In4B2As3Sb3 (P3m1)
functional: PBEsol
frequency of the lowest Γ-point optical mode (negative values denote imaginary frequencies): 20.42 1/cm

KInSe (Cmcm, No. 63)
functional: HSE06
calculated direct gap Eg,dir: 0.448 eV

KNa2Au3SbP (R3m)
functional: PBEsol
G_VRH: 14.02 GPa
isotropic Young's modulus in the Voigt–Reuss–Hill (VRH) scheme: 36.63 GPa
highest zone-center phonon frequency of the computed cell: 329.3 1/cm
mixing enthalpy with respect to R-3m KNa2Au3P2 and R-3m KNa2Au3Sb2: 8.470 meV per atom
ν (Hill average): 0.306
longitudinal acoustic velocity (polycrystalline average): 2.663 km s⁻¹

rock-salt CdS (Fm-3m), -1% uniaxial strain along [111]
functional: MS-B86bl
volume: 21 Å^3/atom
expt.: unstrained CdS (F-43m): volume 24.81 Å³/atom (diffraction)